formula  space group  case  measured  theory  remark  volume [A^3/atom]
InTaAs2O  C2/m  at 12 GPa  -  DFT (PBEsol)  -  18.3
Mo4S5Se3  Pm  -  -  PET-OMAD-S+D3(BJ) (machine-learned potential)  -  17.3
monostrontium ruthenate  Imma  -  SrRuO3 (Pnma): volume 12.08 Å³/atom (diffraction)  MACE-MPA-0 (machine-learned potential)  -  12.6
FeCoPtNi  Pmmm  -  -  EAM (force field)  -  11.7
CaSrZrSnO6  F-43m  -  -  rigid-ion Morse (force field)  -  13.7
TiO2  C2221  -  TiO2 (P42/mnm): volume 10.39 Å³/atom (diffraction)  PET-OMAD-S (machine-learned potential)  -  24.1
WS2  P63/mmc  -2% biaxial strain in the (0001) plane  unstrained WS2 (P63/mmc): volume 17.68 Å³/atom (diffraction)  GFN1-xTB (tight binding)  -  16.5
CsMgGdS3  Cmcm  -  -  PBE+U  -  29.8
WMoN2  P-3m1  -  -  DFT (PBE)  -  10.1
HfSnO4  Cmmm  -  -  DFT (PBE)  -  12.7
rock-salt germanium carbide  -  -  -  WC  -  10.3
AuCuSnSb  P3m1  -  -  r2SCAN meta-GGA  -  21.1
Ni2HfMnO6  R3  -  -  PET-OMat-S (machine-learned potential)  not the ground state  10.7
MgZnO2  Pmn2_1  -  -  DFT (PBE)  -  12.4
CsCl-type TiRu  -  under 2.5 GPa pressure  TiRu (Pm-3m) at ambient pressure: volume 14.42 Å³/atom (diffraction)  PET-OMat-S (machine-learned potential)  -  14.4
MoAl  Cmmm  -  -  DFT (PBEsol)  -  15.0
Be5Hf  P6/mmm  -  -  vdW-DF-cx  -  10.2
LiNbO2  P63/mmc  at 4.5 GPa  LiNbO2 (P63/mmc) at ambient pressure: volume 9.66 Å³/atom (diffraction)  DFT-LDA  -  8.9
Mn3TeO6  R-3  -  volume 12.11 Å³/atom (293 K, diffraction)  PET-OMat-S (machine-learned potential)  not the ground state  12.7
Ba2TiNbO6  P4/mmm  +2% [100] uniaxial strain  -  SevenNet-0 (machine-learned potential)  -  13.9
InBiS2  P-6m2  at 1.5 GPa  -  AM05  -  27.1
Ga3NP2  P3m1  -  -  PET-OMat-S (machine-learned potential)  -  17.7
AgBiGe2P4  I-4  -1% biaxial strain in the (001) plane  -  DFT-LDA  -  22.3
Mg6ZnO7  R-3m  (0001)-plane biaxial strain: +1.2%  -  DFT (PBE)  -  9.9